Calculated properties

crystal, space group, system, theory, remark, result, measured
L12 TiCo3, Pm-3m, -, PBE, -, volume 11.5 Å³ per atom, volume = 11.38 Å³/atom (diffraction)
CsAuCuCl₃, Ama2, -, PBE+D4, -, computed band gap 0.81 eV, -
Mo₄SSe₇, P3m1, "-3.6% biaxial strain in (0001), no Poisson relaxation", GFN1-xTB (tight binding), doubtful: it relaxed to a cell whose proportions differ from the given one's by over 8%, "energy relative to the unstrained cell 27.23 meV/atom; mean in-plane stress, positive in tension -6.501 GPa", -
Fe₂PtPd, Cmcm, -, WC, -, net magnetic moment 1.66 μB per atom, -
CuIn₂Al₃O₈, Cm, (001) in-plane biaxial strain of +1.6%, MACE-MPA-0 (machine-learned potential), -, volume 11.5 Å³ per atom, -
HfSiC₂, R3m, (0001) in-plane biaxial strain of -2%, PET-MAD-S 1.6+D3(BJ) (machine-learned potential), -, volume 12.6 Å³ per atom, -
Ru₈GeSi₇, R3, -, PBE, -, density 8.320 g/cm³; mean distance to the nearest neighbour 2.404 Å; lattice constant a 6.710 Å; lattice constant c 16.55 Å; mean distance from the Ru site to its 13 nearest neighbours 2.721 Å, -
VB, Fm-3m, -2.25% uniaxial strain along [110], r2SCAN, doubtful: it includes the strain energy of another functional's geometry, energy relative to the unstrained cell 11.14 meV/atom, -
Rh₅B₄, P6₃/mmc, (10-10) in-plane biaxial strain of +2.4%, PBEsol, doubtful, density of states within about 0.4 eV of the Fermi level 0.335 states/eV per atom, -
Hf3TiSe8, -, "sheet, +0.5% uniaxial strain in its plane, at right angles to a shortest lattice vector", GLLB-SC, -, hole mass (harmonic mean over directions) 0.196 m_e, -
Be₃MgO₄, Pm, -, PBEsol, -, mean electron effective mass 0.49 electron masses, -
Al₂PAs, Cc, -, PBE+D3(BJ), doubtful: it includes the strain energy of another functional's geometry, formation energy -0.49 eV per atom, -
Bi3Sb, Cm, +1.5% uniaxial strain along [100], optB88-vdW, -, computed band gap 0.00 eV, -
LaScAl₂O₆, Imm2, "+1.5% [001] uniaxial strain, lateral dimensions fixed", r2SCAN, -, mean distance to the nearest neighbour 1.970 Å; shortest distance from Al to its first shell of neighbours 1.874 Å; longest distance from Al to its first shell of neighbours 1.972 Å, -
CoPt₂Ni, Cmmm, -, revPBE, -, net magnetic moment 0.87 μB per atom, -
YCo₅, P6/mmm, -, LDA (VWN), -, computed band gap 0.00 eV, -
CoCuAl₂, P4/mmm, -, PET-OMat-S (machine-learned potential), without LO-TO splitting, highest zone-center phonon frequency 354 cm⁻¹, -
HSbTe₃, R-3, -, PET-OMat-S (machine-learned potential), without LO-TO splitting, highest zone-center phonon frequency 689 cm⁻¹, -
ZnTe, P6₄22, -, optB88-vdW, -, bulk modulus 47 GPa, "ZnTe (zincblende, F-43m): bulk modulus = 51 GPa"
MgCrPCl, R3m, -, PBE+D3(BJ), -, formation energy -0.67 eV per atom, -
L10 FePd, -, -, PBEsol, -, density 10.23 g/cm³; mean distance to the nearest neighbour 2.644 Å; lattice constant a 2.665 Å; lattice constant c 3.709 Å; shortest distance from Pd to another atom 2.644 Å, "a = 2.73, c = 3.73 Å (L1_0, small primitive tetragonal cell)"
CuAu-I GaAlAs₂, -, (001) in-plane biaxial strain of +2%, GFN1-xTB (tight binding), without LO-TO splitting, highest zone-center phonon frequency 315 cm⁻¹, -
O3-NaCoO2, R-3m, +2% uniaxial strain along [1-100], TASK, doubtful: the result may have an error that comes from the set-up or the analysis, mean electron effective mass 1.53 electron masses, -
defect chalcopyrite CdIn2Te4, I-4, -, PBE, -, volume 37.5 Å³ per atom, volume = 34.10 Å³/atom (diffraction)